At the evGW0 level, monoclinic Sr₂SiS₄ [P2₁/m, #11] shows a calculated bandgap of 5.04 eV. Measurements on Sr2SiS4 (P21/m) find an optical gap of 4.35 eV (roughly, the onset of absorption, at an unstated temperature, by diffuse reflectance, on a powder).
According to r2SCAN+rVV10, monoclinic InCsI₂ [P2₁/c, #14] has a calculated bandgap of 2.10 eV.
According to HSE06, monoclinic Pr₂C₂S [C2/c, #15] (remark: 4f levels left out) has a calculated bandgap of 0.00 eV.
At the r²SCAN level, tetragonal Sc₄O₅ [I4/m, #87] shows a calculated bandgap of 0.00 eV.
According to evGW0, wolframite-type MoMgO₄ [P2/c, #13] has a calculated bandgap of 4.84 eV. When MoMgO4 (C2/m) is measured, the band gap is 4.97 eV (single crystal, optical absorption edge).
At the r2SCANh level, orthorhombic GaNb₃N [Cmcm, #63] shows a calculated bandgap of 0.00 eV.
According to HSE06, orthorhombic Er₃O₂F₅ [Pnma, #62] (remark: 4f levels left out) has a calculated bandgap of 7.56 eV.
At the HSE06 level, hexagonal BiPO₄ [P3₁21, #152] shows a calculated bandgap of 5.83 eV. Measurements on BiPO4 (phase not stated) find a band gap of 3.85 eV.
At the HSE06+D3 level, monoclinic ZnPSeS₂ [C2/m, #12] shows a calculated bandgap of 2.91 eV.
According to r²SCAN, cubic Co₂FeMn [Fm-3m, #225] has a calculated bandgap of 0.00 eV.
According to DD-r2SCANH with spin-orbit coupling, trigonal CdMg₄Te₅ [P3m1, #156] has a calculated bandgap of 2.82 eV.
According to r²SCAN, orthorhombic CuY₂S [Cmcm, #63] has a calculated bandgap of 0.00 eV.
According to HSE06, orthorhombic ZnMg₃Se₄ [Pmn2₁, #31] has a calculated bandgap of 3.36 eV.
According to HSE06, tetragonal SnZn₂SiAs₄ [I-4, #82] has a calculated bandgap of 1.37 eV.
According to r2SCANh, wurtz-stannite CdAg₂GeS₄ has a calculated bandgap of 1.74 eV. Experimentally, CdAg2GeS4 (orthorhombic) has a band gap of 2.32 eV.
According to r2SCAN+rVV10, monoclinic NbCoTe₂ [P2₁/c, #14] has a calculated bandgap of 0.00 eV.
At the HSE06 level, cubic Hf₃N₄ [I-43d, #220] shows a calculated bandgap of 1.95 eV. Experimentally, Hf3N4 (I-43d) has a band gap of 1.8 eV (at an unstated temperature, by x-ray absorption and emission).
At the r2SCAN+rVV10 level, orthorhombic Ga₂SrTe₄ [Cccm, #66] shows a calculated bandgap of 0.67 eV. Experiment gives Ga2SrTe4 (I4/mcm) a band gap of 0.93 eV (powder, 295 K, diffuse reflectance).
According to DD-RSH-CAM with spin-orbit coupling, rhombohedral Zn₄Se₃S [R3m, #160] has a calculated bandgap of 2.96 eV.
According to HSE06, Ag2S [Cmcm] has a calculated bandgap of 1.69 eV. In experiments on Ag2S (monoclinic phase I (distorted anti-PbCl2 type), P21/c), the band gap is 0.9 eV (synchrotron IR transmission).
According to r2SCAN+rVV10, M-fergusonite NbSmO₄ (remark: 4f levels left out) has a calculated bandgap of 4.14 eV. In the lab, it shows a band gap of 4.95 eV (monoclinic fergusonite, powder, UV-vis diffuse reflectance).
At the HSE06 level, rhombohedral Bi₂Te₃ shows a calculated bandgap of 1.04 eV. As measured, it has a band gap of 0.14 eV (300 K, optical absorption).
According to HSE06 with spin-orbit coupling, NaTlS3 [Cmc21] has a calculated bandgap of 1.66 eV.
According to HSE06, rhombohedral TmPr₃O₆ [R-3, #148] (remark: 4f levels left out) has a calculated bandgap of 5.47 eV.
At the DD-r2SCANH with spin-orbit coupling level, orthorhombic GaInBa₂O₅ [Imma, #74] shows a calculated bandgap of 3.99 eV.
According to HSE06, tetragonal SnIn₂Te [P-4m2, #115] has a calculated bandgap of 0.14 eV.
According to r2SCAN+D4, rhombohedral Bi₂TeS₂ [R3m, #160] has a calculated bandgap of 1.01 eV.
At the HSE06 level, orthorhombic AuRbO₂ [Cmcm, #63] shows a calculated bandgap of 3.29 eV.
At the HSE06 with spin-orbit coupling level, cubic NbAg₃Te₄ [P-43m, #215] shows a calculated bandgap of 1.52 eV.
According to r²SCAN, monoclinic GaNi₆Fe₃ [P2₁/m, #11] has a calculated bandgap of 0.00 eV.
At the r²SCAN level, tetragonal TaZrN₂ [P4/mmm, #123] shows a calculated bandgap of 0.00 eV.
At the DD-r2SCANH with spin-orbit coupling level, zircon-type NbBO₄ shows a calculated bandgap of 4.71 eV.